First-principles data

Q: What does r2SCAN give for In$_2$V$_2$O$_3$S$_3$ (space group C2, monoclinic) (nonmagnetic calculation)?
A: The calculated energy gap is 0.00 eV.

Q: What does GW (G₀W₀@PBEsol) give for 2H delafossite AgAlO$_2$ (+4.5% (0001) biaxial strain)?
A: The calculated energy gap is 2.84 eV.
Experimentally, unstrained AgAlO2 (β, cristobalite type) has a band gap of 2.95 eV.

Task: estimate the GW (G₀W₀@PBEsol) result for h-BN (space group P6$_3$/mmc, hexagonal) (1.5 GPa).
Answer: calculated energy gap 4.86 eV
Experiment gives BN (hexagonal, P63/mmc) at ambient pressure a band gap of 6.4 eV (approximate).

Task: estimate the HSE06 result for Mg$_2$ZrTiO$_6$ (space group P4/mmm, tetragonal) (optimized at 5 GPa starting from Cmmm).
Answer: calculated energy gap 2.47 eV

Q: What does WC give for HfTa$_2$Mo$_2$C$_5$ (space group C2/m, monoclinic) ([100]–[010] shear strain: +1.5%)?
A: The calculated energy gap is 0.00 eV.

Q: What does SCAN give for SnSiC$_2$ (space group P$\bar{4}$m2, tetragonal)?
A: The calculated energy gap is 1.40 eV.

Q: What does HSE06 give for Mg$_2$Ge$_2$N$_3$Cl$_3$ (space group R3, rhombohedral) (+1.2% (10$\bar{1}$0) biaxial strain)?
A: The calculated energy gap is 3.02 eV.

Task: estimate the PBE result for PtTe (space group R$\bar{3}$m, rhombohedral) ((0001) plane strained biaxially by +1.5%, remaining dimensions unchanged).
Answer: calculated energy gap 0.00 eV
Experiment gives unstrained PtTe (R-3m) a band gap of 0 eV (a metal, no gap).

Q: What does PBE+D3(BJ) give for Ti2S3Se (space group P-3m1)?
A: The calculated energy gap is 0.00 eV.

Task: estimate the LDA result for InGaAlAs$_3$ (space group Cm, monoclinic) (uniaxial strain ε = +1% along [001]).
Answer: calculated energy gap 0.36 eV

Task: estimate the LDA result for PbTiO$_3$ (space group R3m, rhombohedral).
Answer: calculated energy gap 1.99 eV

Q: What does HSEsol give for Sc3InAl2N6 (space group Cm) (+1.5% biaxial strain in the (001) plane)?
A: The calculated energy gap is 2.25 eV.

Task: estimate the revPBE result for NbW3S8 (space group P-6m2) (-2.4% biaxial strain in the (0001) plane).
Answer: calculated energy gap 0.00 eV

Q: What does PBEsol give for CuCrHfSe$_4$ (space group P2/m, monoclinic) (+2% axial strain along [001] at fixed cross-section)?
A: The calculated energy gap is 0.00 eV.

Q: What does HSE06 give for In$_3$Ga$_2$P$_2$As$_3$ (space group R3m, rhombohedral) (+0.5% (0001) biaxial strain)?
A: The calculated energy gap is 0.64 eV.

Q: What does LDA give for a two-dimensional (2D) nanosheet of MoS$_2$ (under an in-plane biaxial strain of +2.4%)?
A: The calculated energy gap is 1.28 eV.

Q: What does HSE06 give for MgGeN$_2$ (space group R3m, rhombohedral) (+2% (0001) biaxial strain)?
A: The calculated energy gap is 1.00 eV.
Measurements on MgGeN2 (Pna21) find a band gap of 4.28 eV (film, optical transmittance).

Task: estimate the PBE+D3(BJ) result for HfNbSn$_2$S$_8$ (space group Cm, monoclinic) (+0.5% (100) biaxial strain).
Answer: calculated energy gap 0.00 eV

Task: estimate the PBEsol result for GaAl$_2$P$_2$As (space group Imm2, orthorhombic).
Answer: calculated energy gap 1.33 eV

Task: estimate the r2SCAN+rVV10 result for Pt$_2$PdSi (space group P2$_1$/m, monoclinic) (lattice fixed to that of Pt$_2$GeSi).
Answer: calculated energy gap 0.00 eV

Q: What does LDA give for SnSe$_2$ (space group P$\bar{3}$m1, trigonal) (lattice fixed to that of PtSe$_2$)?
A: The calculated energy gap is 0.00 eV.
When unstrained SnSe2 (phase not stated) is measured, the band gap is 1.0 eV (single crystal, indirect, forbidden transitions, optical absorption).

Task: estimate the PBE0 result for Ag$_3$CuCl$_2$Br$_2$ (space group R$\bar{3}$m, rhombohedral).
Answer: calculated energy gap 2.43 eV

Q: What does LAK give for NaLaSn$_2$O$_6$ (space group P4/mmm, tetragonal)?
A: The calculated energy gap is 2.87 eV.

Q: What does r2SCAN+rVV10 give for Mo$_3$WS$_8$ (space group Imm2, orthorhombic) (-1% (010) biaxial strain)?
A: The calculated energy gap is 1.03 eV.